First-principles data

Calculations on Y$_{2}$Te$_{3}$ (#70) with HSE06 yield a theoretical smallest direct gap of 1.276 eV.
With HSE06, we obtain for NaPSe3 (C2/m) a theoretical smallest direct gap of 2.431 eV.
Calculations on the (101) surface of SrRbCl2Br (P4/mbm, no. 127) (4.7 Å thick layer) with GW (G0W0@r2SCAN) yield a theoretical smallest direct gap of 7.842 eV.
With MS-B86bl, we obtain for the (11-20) surface of BaCu2Se2 (P-3m1) (6.3 Å film) a theoretical smallest direct gap of 1.268 eV. As measured, bulk BaCu2Se2 (Pnma) has a band gap of 1.8 eV (powder, 295 K, diffuse reflectance).
With N12-SX, we obtain for the (100) surface plane of HgZn$_{2}$S$_{3}$ (#44) (3.9 Å film) a theoretical smallest direct gap of 3.203 eV.
With r2SCAN, we obtain for the (001) surface plane of BaMgO$_{2}$ (#62) (18.0 Å film) a theoretical smallest direct gap of 3.450 eV.
With PBEsol, we obtain for the (100) surface plane of GaAl$_{4}$PAs$_{4}$ (#44) (8.0 Å film) a theoretical smallest direct gap of 1.142 eV.
Calculations on SrSeO$_{4}$ (#88) with HLE17 yield a theoretical smallest direct gap of 4.540 eV.